Computed values

Formula & Space group & System & Functional & Remark & Result & measured \\
\hline
hexagonal perovskite rubidium nickel chloride & - & - & r2SCAN & - & calculated maximum bandgap in the neighbourhood of the Fermi energy 2.173 eV; calculated highest occupied to lowest unoccupied eigenvalue gap 2.173 eV & - \\
Ga5InN6 & P3m1 & - & HSE06 & - & calculated maximum bandgap in the neighbourhood of the Fermi energy 2.016 eV; calculated highest occupied to lowest unoccupied eigenvalue gap 2.016 eV & - \\
Ga2Al3Sb5 & Cm & neutral Sb vacancy (site 4 of 5), 30-atom cell & r2SCAN & - & calculated maximum bandgap in the neighbourhood of the Fermi energy 0.290 eV; calculated highest occupied to lowest unoccupied eigenvalue gap 0.000 eV & - \\
ordered Hg$_{0.2}$Mg$_{0.8}$S & Cm, monoclinic & point defect Br$_{S}$ (site 2 of 5), 1 out of 15 & HSE06 & - & calculated maximum bandgap in the neighbourhood of the Fermi energy 2.318 eV; calculated highest occupied to lowest unoccupied eigenvalue gap 0.000 eV & - \\
ilmenite cobalt titanate & - & - & HSE06 & doubtful & calculated maximum bandgap in the neighbourhood of the Fermi energy 3.286 eV & band gap 2.36 eV (powder, UV-vis absorption) \\
CsKAg$_{4}$Cl$_{4}$IBr & Pm, monoclinic & - & HSE03 & - & calculated maximum bandgap in the neighbourhood of the Fermi energy 3.187 eV; calculated highest occupied to lowest unoccupied eigenvalue gap 3.187 eV & - \\
K6Si2O7 & P21/c & N substituting for O (site 3 of 4), 1 in 14 & r2SCAN0 & doubtful & calculated maximum bandgap in the neighbourhood of the Fermi energy 3.839 eV & - \\
ordered Si$_{0.75}$Ge$_{0.25}$O$_{2}$ & C2, monoclinic & point defect Ge$_{Si}^{0}$ (site 1 of 2), 24 atoms per supercell & HSE06 & - & calculated maximum bandgap in the neighbourhood of the Fermi energy 6.207 eV; calculated highest occupied to lowest unoccupied eigenvalue gap 6.207 eV & - \\